DFT results

[HSEsol] LiCuS2 (100) surface in Pnnm, thickness t = 11.7 Å: IP = 6.38 eV
[revPBE] PdNiAl3 in P3m1: DOS near EF (about ±0.4 eV) = 0.259 states/eV per atom
[DFT-LDA] InAlO3 in R3m: calculated maximum bandgap in the neighbourhood of the Fermi energy = 1.986 eV, calculated HOMO-LUMO gap = 1.986 eV
[r2SCAN meta-GGA] Mg3ZnS3O in Amm2, neutral missing Mg atom (next to 2 O), 32 atoms/cell: greatest distance moved by any host atom = 0.497 Å
[PET-MAD-S 1.6 (machine-learned potential)] Ag2GeS3 (010) surface in Cmc2_1, thickness t = 3.5 Å: specific surface energy = 0.26 J/m²
[LDA+SOC] MoSeTe in P6_3mc, ultrathin sheet, 1 monolayer (remark: doubtful): IP = 4.91 eV
[DFT (PBEsol)] VAu4 in I4/m, (110) surface, 9.1 Å film: DOS near EF (about ±0.2 eV) = 0.893 states/eV per atom, spin polarization near the Fermi level = 53.90 %, largest on-site spin moment = 1.934 μ_B
[PW91] WMoS3Se in P3m1, W-site Ta (site 1 of 2), sublattice concentration 1/6 (remark: doubtful): total spin moment ms of the cell = 0.185 μ_B, largest on-site spin moment = 0.031 μ_B
[DFT (PBE)] HfN in P6_3/mmc, neutral missing N atom, 36 atoms/cell: DOS near EF (about ±0.4 eV) = 0.261 states/eV per atom
[HSE06@PBE] AlAs, (10-10)-oriented film, approx. thickness 14 Å, P instead of the outermost As: calculated minimum direct energy gap = 2.459 eV
[DFT-LDA] PdS2 in Pbca, Pd-site Rh, sublattice concentration 1/8: DOS near EF (about ±0.4 eV) = 0.579 states/eV per atom
[DFT (PBE)] A15 Mo3Si in Pm-3n, neutral Si vacancy, 32-atom cell: avg. 1NN radial relaxation around the defect (+ outward, − inward) = -0.028 Å, greatest distance moved by any host atom = 0.029 Å
[optB88-vdW] R-phase BiFeO3: largest on-site spin moment = 3.587 μ_B; vs experiment: ordered moment 3.9 μB (for Fe, give or take 0.2, including the spin that spreads onto neighbouring oxygen, at 5 K, by inelastic neutron scattering, on a single crystal)
[DFT-LDA] Li2CuO2 in Immm, (010) surface, 7.2 Å film: DOS near EF (about ±0.2 eV) = 0.191 states/eV per atom, spin polarization near the Fermi level = -0.30 %, largest on-site spin moment = 0.504 μ_B
[r2SCAN meta-GGA] 4H-SiC in P6_3mc, neutral interstitial O, -0.75% biaxial (0001) strain, 32-atom supercell, C-rich conditions (remark: doubtful: it includes the strain energy of another functional's geometry): ΔEf = 1.04 eV
[vdW-DF-C09] KLiTi4O8 in F-43m, neutral O vacancy (4-fold site), 28-atom cell, from the pure elements (remark: doubtful: it includes the strain energy of another functional's geometry): ΔEf = 6.42 eV